Formula & Space group & Case & Method & Result & experiment \\
\hline
MnCl$_{3}$ & Fddd & - & r²SCAN & maximum local magnetic moment 3.57 Bohr magnetons; spontaneous magnetization 0.00 T; min(E$_{non}$-FM) − E$_{FM}$ -29 meV per magnetic atom & - \\
Mn$_{2}$NaF$_{7}$ & C2/c & - & GGA-PBE & maximum local magnetic moment 3.36 Bohr magnetons; spontaneous magnetization 0.62 T; modulus of the electron spin polarization P(E$_{F}$) 100 %; min(E$_{non}$-FM) − E$_{FM}$ 8 meV per magnetic atom & - \\
Mg$_{3}$CuLuS$_{5}$ & Imm2 & - & r²SCAN & atomic volume 18.4 A^3/atom & - \\
K$_{3}$SbS$_{4}$ & I$\bar{4}$3m & spin-restricted & GGA-PBE & atomic volume 30.4 A^3/atom & K3SbS4 (Cmc21): volume 29.12 Å³/atom (diffraction) \\
DyInS3 & R32 & - & r2SCAN+rVV10 & ΔE$_{f}$ -1.54 eV per atom & - \\
InPd$_{2}$Zr$_{2}$ & P4$_{2}$/mnm & - & GGA-PBE & ΔE$_{f}$ -0.67 eV per atom & - \\
CsLaHfO4 & P4/nmm & - & r²SCAN & magnetic moment 0.00 Bohr magnetons per atom & - \\
N$_{2}$IO$_{6}$Br & P1 & - & rev-vdW-DF2 & ΔE$_{f}$ -0.23 eV per atom & - \\
ZrHf$_{2}$O$_{6}$ & P$\bar{6}$2m & - & r²SCAN & magnetic moment 0.00 Bohr magnetons per atom & - \\
Mn$_{5}$Cl$_{8}$ & R$\bar{3}$m & - & r2SCAN+U+rVV10 & ΔE$_{f}$ -1.40 eV per atom & - \\
Sn$_{3}$Y$_{5}$ & P6$_{3}$/mcm & - & GGA-PBE & ΔE$_{f}$ -0.78 eV per atom & formation enthalpy -582.4 kJ/mol, or -0.7545 eV/atom (calorimetry) \\
BiPbO$_{2}$F & P4/nmm & - & r2SCAN+rVV10 & ΔE$_{f}$ -1.70 eV per atom & - \\
LiY2Pt & Fm-3m & - & r²SCAN & atomic volume 21.8 A^3/atom & - \\
BiCaLi & F$\bar{4}$3m & - & r²SCAN & ΔE$_{f}$ -0.86 eV per atom & - \\
IrPSe & P2$_{1}$3 & - & r²SCAN & ΔE$_{f}$ -0.74 eV per atom & - \\
Ta$_{3}$HfO$_{6}$ & R$\bar{3}$ & - & GGA-PBE & atomic volume 14.2 A^3/atom & - \\
Mn$_{2}$WCs$_{2}$As$_{4}$ & P4$_{2}$/nnm & - & r2SCAN+rVV10 & volumetric mass density 5.39 g/cm3; E$_{coh}$ per atom 3.68 eV per atom; density of states at the Fermi level 0.095 per eV per atom & - \\
Au$_{3}$Rb$_{2}$ & Immm & - & GGA-PBE & ΔE$_{f}$ -0.31 eV per atom & - \\
LuHCl2 & P63/mmc & - & HSE06 & computed band gap 5.38 eV & - \\
SnCa & Cmcm & - & r²SCAN & magnetic moment 0.00 Bohr magnetons per atom & - \\
MgYNaSe$_{3}$ & R3m & - & r2SCAN+rVV10 & computed band gap 2.44 eV & - \\
Cs2PdF4 & I4/mmm & - & r²SCAN & magnetic moment 0.00 Bohr magnetons per atom & - \\
ScBaNaBr$_{6}$ & P$\bar{3}$1c & - & GGA-PBE & magnetic moment 0.00 Bohr magnetons per atom & - \\
CaLuScO4 & Cmc21 & - & GGA-PBEsol & magnetic moment 0.00 Bohr magnetons per atom & - \\